{"compound": "rock-salt AgCl", "space_group": "Fm3̄m, #225", "system": "external pressure of 6 GPa", "method": "GFN1-xTB (tight binding)", "V/N [Å3/atom]": 20, "lab value": "AgCl (Fm-3m) at ambient pressure: volume 21.33 Å³/atom (diffraction)"}
{"compound": "GaBNP", "space_group": "P3m1, #156", "system": "biaxial ε_∥ = +3%, (0001) plane", "method": "r2SCAN meta-GGA", "V/N [Å3/atom]": 12}
{"compound": "hexagonal WC", "space_group": "P6̄m2, #187", "method": "PET-MAD-S 1.6 (machine-learned potential)", "V/N [Å3/atom]": 11, "lab value": "volume 10.38 Å³/atom (diffraction)"}
{"compound": "face-centered cubic Au", "method": "EAM (force field)", "V/N [Å3/atom]": 17, "lab value": "volume 16.96 Å³/atom (diffraction)"}
{"compound": "BeMoO4", "space_group": "F-43m", "method": "PET-OMat-S (machine-learned potential)", "V/N [Å3/atom]": 20}
{"compound": "Al₂N", "space_group": "I4₁/amd, #141", "method": "DFT (PBEsol)", "V/N [Å3/atom]": 11}
{"compound": "L12 YIn₃", "system": "biaxial ε_∥ = +0.5%, (001) plane", "method": "DFT-LDA", "V/N [Å3/atom]": 23, "lab value": "unstrained YIn3 (Pm-3m): volume 24.33 Å³/atom (diffraction)"}
{"compound": "anatase TiO2", "space_group": "I41/amd", "method": "Buckingham (force field)", "V/N [Å3/atom]": 11, "lab value": "volume 11.17 Å³/atom (diffraction)"}
{"compound": "Ga3AlAs4", "space_group": "R3m", "method": "PET-OMAD-S (machine-learned potential)", "V/N [Å3/atom]": 23}
{"compound": "rock-salt YS", "method": "DFT (PBE)", "V/N [Å3/atom]": 21, "lab value": "volume 20.65 Å³/atom (diffraction)"}
{"compound": "TaW₂", "space_group": "I4/mmm, #139", "method": "rev-vdW-DF2", "V/N [Å3/atom]": 16}
{"compound": "tetragonal CsAuCl3 perovskite", "space_group": "I4/mmm", "method": "PET-OMAD-S+D3(BJ) (machine-learned potential)", "V/N [Å3/atom]": 27, "lab value": "volume 30.49 Å³/atom (diffraction)"}
{"compound": "zinc-blende AlAs", "space_group": "F4̄3m, #216", "method": "DFT (PBE)", "V/N [Å3/atom]": 24, "lab value": "volume 22.67 Å³/atom (diffraction)"}
{"compound": "B2 CoAl", "space_group": "Pm-3m", "method": "vdW-DF-cx", "V/N [Å3/atom]": 11}
{"compound": "graphite (C)", "space_group": "P6₃/mmc, #194", "system": "biaxial ε_∥ = +2.4%, (0001) plane", "method": "DFT-LDA", "V/N [Å3/atom]": 9, "lab value": "unstrained C (P63/mmc): volume 8.82 Å³/atom (diffraction)"}
{"compound": "merenskyite (PdTe₂)", "method": "PET-OMAD-S (machine-learned potential)", "V/N [Å3/atom]": 24, "lab value": "volume 23.90 Å³/atom (113 K, diffraction)"}
{"compound": "hexagonal close-packed Zr", "system": "biaxial ε_∥ = +2%, (0001) plane", "method": "r2SCAN meta-GGA", "V/N [Å3/atom]": 24, "lab value": "unstrained Zr (P63/mmc): volume 23.28 Å³/atom (diffraction)"}
{"compound": "YGaN₂", "space_group": "P4̄m2, #115", "system": "biaxial ε_∥ = -2%, (001) plane", "method": "r2SCAN meta-GGA", "V/N [Å3/atom]": 15}
{"compound": "Ta", "space_group": "Im3̄m, #229", "system": "biaxial ε_∥ = -1.5%, (001) plane", "method": "EAM (force field)", "V/N [Å3/atom]": 18, "lab value": "unstrained Ta (Im-3m): volume 18.06 Å³/atom (diffraction)"}
{"compound": "delta-AuSn", "space_group": "P6₃/mmc, #194", "system": "biaxial ε_∥ = -1.6%, (112̄0) plane", "method": "PET-MAD-S 1.6 (machine-learned potential)", "V/N [Å3/atom]": 23, "lab value": "unstrained AuSn (P63/mmc): volume 22.35 Å³/atom (diffraction)"}
{"compound": "zinc-blende GaAs", "system": "biaxial ε_∥ = +1.2%, (001) plane", "method": "GFN1-xTB (tight binding)", "V/N [Å3/atom]": 24, "lab value": "unstrained GaAs (F-43m): volume 22.59 Å³/atom (diffraction)"}
{"compound": "hcp Mg", "space_group": "P63/mmc", "method": "DFT (PBEsol)", "V/N [Å3/atom]": 22, "lab value": "volume 23.79 Å³/atom (diffraction)"}
{"compound": "Ga₂AlN₃", "space_group": "I4̄m2, #119", "method": "DFT (PBEsol)", "V/N [Å3/atom]": 11}
{"compound": "RuRh₃", "space_group": "Pm3̄m, #221", "method": "r2SCAN meta-GGA", "V/N [Å3/atom]": 14}
{"compound": "CsCl-type CaPd", "space_group": "Pm3̄m, #221", "method": "DFT-LDA", "V/N [Å3/atom]": 20}
{"compound": "TaWMo2", "space_group": "Fm-3m", "method": "DFT (PBEsol)", "V/N [Å3/atom]": 16}
{"compound": "PbFCl-type CaFCl", "system": "biaxial ε_∥ = +1.5%, (001) plane", "method": "DFT (PBEsol)", "V/N [Å3/atom]": 17, "lab value": "unstrained CaFCl (P4/nmm): volume 17.23 Å³/atom (diffraction)"}
{"compound": "BInN₂", "space_group": "I4̄2d, #122", "method": "PET-OMat-S (machine-learned potential)", "V/N [Å3/atom]": 10}
{"compound": "CaAl2Si2-type BaMg₂As₂", "method": "DFT-LDA", "V/N [Å3/atom]": 26}
{"compound": "rock-salt RbCl", "space_group": "Fm-3m", "method": "PET-OMAD-S (machine-learned potential)", "V/N [Å3/atom]": 35, "lab value": "volume 35.63 Å³/atom (diffraction)"}
{"compound": "SiSn", "space_group": "P63mc", "system": "+2.25% biaxial strain in the (0001) plane", "method": "DFT (PBEsol)", "V/N [Å3/atom]": 28}
{"compound": "Ti₂CN", "space_group": "P4/mmm, #123", "system": "superlattice, 1/1 stacking", "method": "DFT (PBE)", "V/N [Å3/atom]": 10}